Benchmark for orthorhombic FeGaO3

Net moment: calculated: HSE06 0 μB/atom; r²SCAN+U 0 μB/atom; r²SCAN 0 μB/atom | lab: 0.09 μB (saturation moment per atom, orthorhombic Pc2_1n, ceramic, 5 K, vibrating sample magnetometry)
Band gap: calculated: HSE06 3.66 eV; r²SCAN 1.74 eV; r²SCAN+U 2.61 eV | lab: 2.3 eV (approximate value)
Bulk modulus: calculated: r²SCAN+U 193 GPa; r²SCAN 192 GPa | lab: 226 GPa (Pc2_1n)